DFT results

hexagonal Ti₆InSn₂ (space group P6̄2m) was studied in DFT-PBEsol, where its bulk resistivity at room temperature equals 71.2 micro-ohm cm.

Within DFT-PBEsol, hexagonal PtZnAg₂ (space group P6̄m2) is found to have a bulk resistivity at room temperature of 5.2 micro-ohm cm.

hexagonal NbPdGe (space group P6̄m2) was studied in DFT (r2SCAN), where its bulk resistivity at room temperature equals 50.2 micro-ohm cm.

Experimentally, HfGe (Pnma) has a resistivity of 160 μΩ cm (polycrystal, 293 K, four-probe). Within DFT (r2SCAN), hexagonal HfGe (space group P6₃/mmc) is found to have a bulk resistivity at room temperature of 17.0 micro-ohm cm.

Within DFT-PBEsol, rhombohedral MgLaCuAu (space group R3m) (on the lattice of MgLaPtAu) is found to have a bulk resistivity at room temperature of 24.2 micro-ohm cm.

Within DFT (r2SCAN), hexagonal Lu₄SnN₂S (space group P6̄m2) is found to have a bulk resistivity at room temperature of 28.2 micro-ohm cm.

tetragonal RuB (space group I4₁md) was studied in DFT-PBEsol, where its bulk resistivity at room temperature equals 25.2 micro-ohm cm.

Hf2GaAs3 (space group P-4m2) was studied in DFT (r2SCAN), where its bulk resistivity at room temperature equals 29.7 micro-ohm cm.

tetragonal Ti₂PtSi₂ (space group P4/mbm) was studied in DFT-PBEsol (remark: doubtful), where its bulk resistivity at room temperature equals 98.5 micro-ohm cm.

ZrCu2Zn (space group Fm-3m) was studied in DFT (r2SCAN), where its bulk resistivity at room temperature equals 20.2 micro-ohm cm.

Within DFT-PBEsol, Nb2TiMo (space group Fm-3m) (on the lattice of Nb2WMo) is found to have a bulk resistivity at room temperature of 20.3 micro-ohm cm.

Experiment gives unstrained Ti (P63/mmc) a resistivity of 42 μΩ cm (bulk). hexagonal close-packed Ti (+1% uniaxial strain along [0001]) was studied in DFT (r2SCAN), where its bulk resistivity at room temperature equals 45.0 micro-ohm cm.

ScMoSnN (space group P-6m2) was studied in DFT (r2SCAN), where its bulk resistivity at room temperature equals 34.3 micro-ohm cm.

Within DFT-PBEsol, HfPd2 (space group Immm) (on the lattice of TaPd2) is found to have a bulk resistivity at room temperature of 13.6 micro-ohm cm.

tetragonal NbRhPtPd (space group I4̄m2) (on the lattice of NbRhPtCu) was studied in DFT (r2SCAN), where its bulk resistivity at room temperature equals 16.9 micro-ohm cm.

Ti2NbSn (space group Cmcm) was studied in DFT-PBEsol, where its bulk resistivity at room temperature equals 67.0 micro-ohm cm.

In the lab, Ni3Sn (P63/mmc) shows a resistivity of 6.5 μΩ cm (single crystal, 300 K, resistivity with current along c). Within DFT (r2SCAN), L12 Ni₃Sn (space group Pm3̄m) (remark: doubtful) is found to have a bulk resistivity at room temperature of 36.2 micro-ohm cm.

trigonal RuRh₂ (space group P3̄m1) was studied in DFT (r2SCAN), where its bulk resistivity at room temperature equals 7.0 micro-ohm cm.

orthorhombic VTa (space group Cmmm) (on the lattice of VMo) was studied in DFT-PBEsol, where its bulk resistivity at room temperature equals 18.9 micro-ohm cm.

Within DFT (r2SCAN), orthorhombic TiTaNb₆ (space group Amm2) (on the lattice of TiTaW6) is found to have a bulk resistivity at room temperature of 32.4 micro-ohm cm.

Within DFT-PBEsol, Y2GaTe (space group R-3m) (on the lattice of La2GaTe) is found to have a bulk resistivity at room temperature of 60.7 micro-ohm cm.

Within DFT-PBEsol, tetragonal Ba₂SrNa (space group P4mm) (on the lattice of Ba2SrCa) is found to have a bulk resistivity at room temperature of 63.8 micro-ohm cm.

Within DFT (r2SCAN), monoclinic TaVW₂ (space group P2/m) is found to have a bulk resistivity at room temperature of 9.6 micro-ohm cm.

orthorhombic ZrNbTi₂N₄ (space group Pmm2) (on the lattice of ZrNbW2N4) was studied in DFT (r2SCAN), where its bulk resistivity at room temperature equals 66.3 micro-ohm cm.

Within DFT (r2SCAN), Nb6TiPt (space group Pm-3) is found to have a bulk resistivity at room temperature of 108.7 micro-ohm cm.

Within DFT-PBEsol, SrAg5 (space group F-43m) is found to have a bulk resistivity at room temperature of 16.6 micro-ohm cm.

rhombohedral Sc₄Zn₃Ga (space group R3̄m) was studied in DFT-PBEsol, where its bulk resistivity at room temperature equals 32.3 micro-ohm cm.

Within DFT-PBEsol, trigonal Hf₂TiNbN₄ (space group P3m1) is found to have a bulk resistivity at room temperature of 34.5 micro-ohm cm.

In the lab, Al (Fm-3m) shows a resistivity of 2.7 μΩ cm. Al (space group Fm-3m) was studied in DFT-PBEsol, where its bulk resistivity at room temperature equals 2.3 micro-ohm cm.

Within DFT-PBEsol, tetragonal Sc₄AuAg₃ (space group P4/mmm) is found to have a bulk resistivity at room temperature of 29.6 micro-ohm cm.

Measurements on unstrained AuPd (alloy, Fm-3m) find a resistivity of 23.53 μΩ cm (293 K, recommended value from a critical evaluation of measurements). orthorhombic AuPd (space group Pmma) (on the lattice of AuAg) was studied in DFT-PBEsol, where its bulk resistivity at room temperature equals 6.9 micro-ohm cm.

Within DFT-PBEsol, CaCuGa2Si (space group Imm2) is found to have a bulk resistivity at room temperature of 15.1 micro-ohm cm.